We ran PBE on La2BiFeO6 (space group P-6m2) and found that its ρ is 6.504 g/cm3, its ⟨dNN⟩ is 2.186 angstrom, its lattice parameter a is 3.942 angstrom, its c-axis lattice parameter is 12.12 angstrom and its mean distance between the iron site and the 2 closest atoms is 1.817 angstrom.
We ran PBEsol on tetragonal Fe2O6Sr3Zn (space group P4/mmm) and found that its ρ is 5.663 g/cm3, its ⟨dNN⟩ is 2.112 angstrom, its lattice parameter a is 3.914 angstrom, its c-axis lattice parameter is 10.26 angstrom and its mean distance between the zinc site and the 4 closest atoms is 1.957 angstrom.
When rocksalt magnesium selenide (space group Fm-3m) is calculated with PBEsol, the ρ is 4.242 g/cm3, the ⟨dNN⟩ is 2.724 angstrom, the lattice parameter a is 5.448 angstrom and the shortest interatomic distance involving Mg is 2.724 angstrom. As measured, it has a density of 4.2 g/cm³ (rock salt) and a = 5.45 Å (rock-salt, 298 K).
We ran r²SCAN on MgCd2Hg3S6 (space group P3m1) and found that its ρ is 5.705 g/cm3, its ⟨dNN⟩ is 2.530 angstrom, its lattice parameter a is 4.157 angstrom, its c-axis lattice parameter is 20.29 angstrom and its mean distance between the sulfur site and the 4 closest atoms is 2.543 angstrom.
When orthorhombic GeO6Pb2Zr (space group Pmm2) is calculated with PBE+D3(BJ), the ρ is 8.135 g/cm3, the ⟨dNN⟩ is 2.007 angstrom, the lattice parameter a is 3.941 angstrom, the b lattice parameter is 7.658 angstrom, the c-axis lattice parameter is 4.561 angstrom and the mean distance between the lead site and the 4 closest atoms is 2.533 angstrom.
We ran PBE on A15 Nb3Os (space group Pm-3n) (-1% uniaxial strain along [001]) and found that its ρ is 11.41 g/cm3, its ⟨dNN⟩ is 2.646 angstrom, its minimum first-shell distance around Os is 2.861 angstrom, its largest Os–ligand distance in the first coordination shell is 2.890 angstrom and its mean ε_trans is 0.238 %. In experiments on unstrained Nb3Os (Pm-3n), the density is 11.59 g/cm³.
When Mg7S6Se (space group Imm2) is calculated with r²SCAN, the ρ is 2.271 g/cm3, the ⟨dNN⟩ is 2.455 angstrom, the lattice parameter a is 4.026 angstrom, the b lattice parameter is 28.20 angstrom, the c-axis lattice parameter is 5.686 angstrom and the mean distance between the magnesium site and the 4 closest atoms is 2.466 angstrom.
We ran PBE on tetragonal NNa2PPb (space group P4/mmm) and found that its ρ is 4.997 g/cm3, its ⟨dNN⟩ is 2.503 angstrom, its lattice parameter a is 4.637 angstrom, its c-axis lattice parameter is 4.608 angstrom and its mean distance between the sodium site and the 2 closest atoms is 2.319 angstrom.
We ran PBE on trigonal AlAsGaN (space group P3m1) and found that its ρ is 4.559 g/cm3, its ⟨dNN⟩ is 2.115 angstrom, its lattice parameter a is 3.605 angstrom, its c-axis lattice parameter is 12.01 angstrom and its mean distance between the arsenic site and the 4 closest atoms is 2.384 angstrom.
We ran PBEsol on orthorhombic HgMgTe3Zn (space group C222) and found that its ρ is 5.859 g/cm3, its ⟨dNN⟩ is 2.717 angstrom, its lattice parameter a is 6.306 angstrom, its b lattice parameter is 19.25 angstrom and its c-axis lattice parameter is 6.287 angstrom.
We ran PBEsol on cubic Ag3Ga (space group Pm-3m) and found that its ρ is 9.969 g/cm3, its ⟨dNN⟩ is 2.851 angstrom, its lattice parameter a is 4.031 angstrom and its mean distance between the silver site and the 12 closest atoms is 2.851 angstrom.
We ran PBEsol on rhombohedral Al4GaO12Sc3 (space group R3) and found that its ρ is 4.354 g/cm3, its ⟨dNN⟩ is 1.907 angstrom, its lattice parameter a is 5.025 angstrom, its c-axis lattice parameter is 26.40 angstrom and its mean distance between the scandium site and the 6 closest atoms is 2.117 angstrom.
We ran PBEsol on rutile hafnia (space group P42/mnm) (remark: doubtful) and found that its ρ is 9.286 g/cm3. In the lab, HfO2 (tetragonal, P42/nmc) shows a density of 10 g/cm³ (high-temperature form).
When orthorhombic BInPSb (space group Pmm2) is calculated with PBE, the ρ is 5.249 g/cm3, the ⟨dNN⟩ is 2.223 angstrom, the lattice parameter a is 3.264 angstrom, the b lattice parameter is 4.020 angstrom, the c-axis lattice parameter is 6.711 angstrom and the mean distance between the boron site and the 4 closest atoms is 2.168 angstrom.
We ran PBEsol on orthorhombic Ge3La2MgSi3 (space group Amm2) and found that its ρ is 5.244 g/cm3, its ⟨dNN⟩ is 2.587 angstrom, its lattice parameter a is 4.217 angstrom, its b lattice parameter is 4.057 angstrom, its c-axis lattice parameter is 22.37 angstrom and its mean distance between the magnesium site and the 5 closest atoms is 2.577 angstrom.
We ran r²SCAN on hexagonal Al2CdO6Sn (space group P-6m2) and found that its ρ is 5.136 g/cm3, its ⟨dNN⟩ is 1.990 angstrom, its lattice parameter a is 3.367 angstrom, its c-axis lattice parameter is 12.55 angstrom and its mean distance between the aluminum site and the 6 closest atoms is 2.136 angstrom.
We ran PBEsol on LiCSe2 (space group P21/c) and found that its ρ is 3.671 g/cm3, its ⟨dNN⟩ is 1.933 angstrom, its lattice parameter a is 4.291 angstrom, its b lattice parameter is 5.677 angstrom, its c-axis lattice parameter is 13.82 angstrom and its β (conventional cell) is 108.0 °.
When InAl2P3 (space group Cmc21) is calculated with PBE, the ρ is 3.221 g/cm3, the ⟨dNN⟩ is 2.411 angstrom, the lattice parameter a is 11.95 angstrom, the b lattice parameter is 6.903 angstrom, the c-axis lattice parameter is 6.542 angstrom and the mean distance between the P site and its first-shell neighbors is 2.385 angstrom.
When rhombohedral SnTe3Zr (space group R3m) is calculated with PBEsol, the ρ is 5.386 g/cm3, the ⟨dNN⟩ is 2.850 angstrom, the lattice parameter a is 7.888 angstrom, the c-axis lattice parameter is 10.18 angstrom and the mean distance between the tellurium site and the 3 closest atoms is 2.872 angstrom.
When rhombohedral LuTe2Tl (space group R-3m) is calculated with PBE, the ρ is 7.698 g/cm3, the ⟨dNN⟩ is 3.164 angstrom, the lattice parameter a is 4.391 angstrom, the c-axis lattice parameter is 24.60 angstrom and the mean distance between the lutetium site and the 6 closest atoms is 3.056 angstrom. Experiment gives LuTe2Tl (R-3m) a density of 7.73 g/cm³ (α-NaFeO2 type, X-ray density) and a = 4.41, c = 24.26 Å (α-NaFeO2 type).
We ran PBE on Nb (space group Im-3m) and found that its ρ is 8.558 g/cm3, its ⟨dNN⟩ is 2.861 angstrom, its lattice parameter a is 3.304 angstrom and its mean distance between the niobium site and the 8 closest atoms is 2.861 angstrom. When Nb (Im-3m) is measured, the density is 8.57 g/cm³ (cubic, 298 K) and a = 3.3 Å (body-centred cubic, 300 K, X-ray diffraction).
When tetragonal Al2CoCu (space group I4/mmm) is calculated with PBEsol, the ρ is 6.052 g/cm3, the ⟨dNN⟩ is 2.469 angstrom, the lattice parameter a is 4.040 angstrom, the c-axis lattice parameter is 11.87 angstrom and the mean distance between the copper site and the 8 closest atoms is 2.507 angstrom.
When PbGe11 (space group P3m1) is calculated with PBEsol, the ρ is 5.767 g/cm3, the ⟨dNN⟩ is 2.485 angstrom, the lattice parameter a is 4.060 angstrom, the c-axis lattice parameter is 20.30 angstrom and the mean distance between the lead site and the 4 closest atoms is 2.658 angstrom.
We ran PBE on rhombohedral GaLi4Se8Y3 (space group R3m) and found that its ρ is 3.638 g/cm3, its ⟨dNN⟩ is 2.547 angstrom, its lattice parameter a is 8.765 angstrom, its c-axis lattice parameter is 20.50 angstrom and its mean distance between the yttrium site and the 4 closest atoms is 2.740 angstrom.